crystal  space group  case  theory  remark  result  experimental value
ordered Si2.5Ge0.5C2  No. 44  -1% [100] uniaxial strain  PET-MAD-S 1.6 (machine-learned potential)  -  strain energy per atom 1.185 meV atom⁻¹; σ_uniaxial (tensile > 0) -3.151 GPa  -
Pb5S2Se2Te  No. 12  -1.5% [010] uniaxial strain  GW (G0W0 from HSE06)  -  theoretical VBM–CBM gap 0.79 eV  -
CdZrSi2O7  C2  -  DD-r2SCANH  -  theoretical VBM–CBM gap 6.81 eV  -
Ti-Fe-Co compound Ti2FeCo  No. 123  -  r2SCAN+SOC  -  magnetization M 0.23 μ_B/atom  -
NbSnAs  P4/nmm  -  PBEsol+DMFT  -  theoretical VBM–CBM gap 0.00 eV  -
manganese palladium phosphide MnPdP  No. 189  120° magnetically ordered state  HSE12s  doubtful: the result may owe much to the strain of another method's geometry  energy relative to the solution from a ferromagnetic initial guess 96.83 meV per Mn atom  -
silver tantalate  No. 12  -  HSE06  -  theoretical Eg^dir 3.611 eV; median photon energy of the optical transitions 8.967 eV  -
ordered In0.6Sc0.4N  No. 12  +2% [001] uniaxial strain  PET-OMAD-S (machine-learned potential)  -  atomic volume 12.2 A^3/atom  -
Ni-Pt compound NiPt3  No. 129  -  PBEsol+DMFT  -  maximum long-time d-shell magnetic moment in the paramagnetic phase 0.358 μ_B; largest instantaneous d-electron local moment 1.042 μ_B; mass enhancement m*/m 1.370  -
C6H8N2O2  No. 14  -  LDA  -  theoretical Eg^dir 2.251 eV  -
BeHgZn2Te2Se2  No. 1  -  r2SCAN  -  atomic volume 25.5 A^3/atom  -
SnPb4Se4Te  No. 160  -  rev-vdW-DF2  -  atomic volume 29.9 A^3/atom  -
C6N4  P21/c  at 4 GPa  HSE03  -  theoretical Eg^dir 2.558 eV  -
HfNb6C2N5  No. 44  under an applied pressure of 12 GPa  r2SCAN  -  unit cell dimension a 3.114 Å; b 4.374 Å; c-axis lattice parameter 21.92 Å; theoretical density 9.234 g/cm^3; avg. NN distance rNN 2.175 Å; minimum distance from C to its nearest neighbors 2.166 Å  -
zinc gallium tin oxide ZnGa2SnO6  No. 146  +1% [11-20] uniaxial strain  HSE06  -  atomic volume 10.5 A^3/atom  -
KBaHgSb  P42/mmc  -  PBEsol  -  atomic volume 34.3 A^3/atom  -
Cd3Zn3SeTe5  P2/m  at 6 GPa  PBEsol+D3(BJ)  -  density of states within about 0.4 eV of the Fermi energy 0.364 states/eV per atom  -
Sc-Co-In compound Sc2CoIn  No. 123  -  PBEsol+SOC  -  density of states within about 0.2 eV of the Fermi energy 0.516 states/eV per atom; largest atomic spin magnetic moment 0.781 μ_B; max. abs. orbital moment on a single atom 0.038 μ_B  -
ThCr2Si2-type SmCo2P2  -  +1.6% [001] uniaxial strain  BEEF-vdW  -  density of states within about 0.2 eV of the Fermi energy 1.701 states/eV per atom; degree of spin polarisation around EF 71.23 %; largest atomic spin magnetic moment 5.425 μ_B; strain energy per atom 0.440 meV atom⁻¹; σ_uniaxial (tensile > 0) 0.538 GPa  -
Ta7Fe6  R-3m  -  PBEsol  -  atomic volume 14.1 A^3/atom  -
Rh-Cu compound Rh5Cu2  No. 71  uniaxial strain ∥ [001]: +2.4%, transverse dimensions constant  HSE06  -  theoretical VBM–CBM gap 0.00 eV  -
La6P2SbAs3  Cm  -  r2SCAN  -  theoretical density 5.720 g/cm^3; avg. NN distance rNN 3.075 Å; unit cell dimension a 22.86 Å; b 4.391 Å; c-axis lattice parameter 7.616 Å; conventional unit cell angle β 109.4 deg  -
gadolinium ruthenium germanide Gd2Ru4Ge5  No. 63  -  PBE+U  -  largest atomic spin magnetic moment 6.920 μ_B  -
SrPbHfNbO6  P4/nmm  -  MACE-MPA-0 (machine-learned potential)  without LO-TO splitting  highest optical phonon frequency at Γ 722 cm-1  -
NbCr3CN3  P3m1  -  PBEsol  -  heat of formation -0.60 eV/atom  -
L10 VRh  -  under an applied pressure of 9 GPa  HSE06  -  density of states within about 0.2 eV of the Fermi energy 0.746 states/eV per atom; mean magnitude of the group velocity on the Fermi surface 6.187 10⁵ m/s  -
molybdenum diselenide  No. 11  -1.2% (001) biaxial strain  rev-vdW-DF2  doubtful: the average over energy may be far from the value at the Fermi level itself, and can even change the other way  density of states within about 0.2 eV of the Fermi energy 0.239 states/eV per atom  -
barium tungsten oxide Ba2WO5  No. 62  +0.75% [001]/[100] shear strain  CAM-B3LYP  -  theoretical VBM–CBM gap 7.51 eV  unstrained Ba2WO5 (Pnma): band gap 3.9 eV (powder, UV-vis diffuse reflectance)
cadmium magnesium sulfide Cd2Mg5S7  No. 160  -  PBEsol  -  heat of formation -1.18 eV/atom  -
lead germanide PbGe3  No. 115  -  r2SCAN  -  unit cell dimension a 4.224 Å; c-axis lattice parameter 6.074 Å; theoretical density 6.513 g/cm^3; avg. NN distance rNN 2.560 Å; minimum distance from Ge to its nearest neighbors 2.515 Å; maximum first-shell Ge–neighbour separation r_max 2.693 Å  -
SrSnSb2O8  No. 12  -  r2SCAN  -  average electron effective mass 0.37 m_0  -
W-Zn-Al compound WZnAl2  No. 25  -  vdW-DF-cx  -  heat of formation -0.01 eV/atom  -